Calculated properties

| Compound | Symmetry | Case | Functional | Atomic volume [Å³/atom] | expt. |
|---|---|---|---|---|---|
| monoclinic La2Ni15In11 | No. 8 | - | PBE | 16.7 | - |
| hexagonal TaWCo6 | No. 187 | (0001) plane strained biaxially by -0.75% | EAM (force field) | 12.1 | - |
| monoclinic ordered AlP0.25As0.75 | No. 9 | - | LDA | 21.7 | - |
| monoclinic manganese thiochromite (MnCr2S4) | No. 12 | - | MACE-MPA-0 (machine-learned potential) | 17.9 | MnCr2S4 (Fd-3m): volume = 18.45 Å³/atom (diffraction) |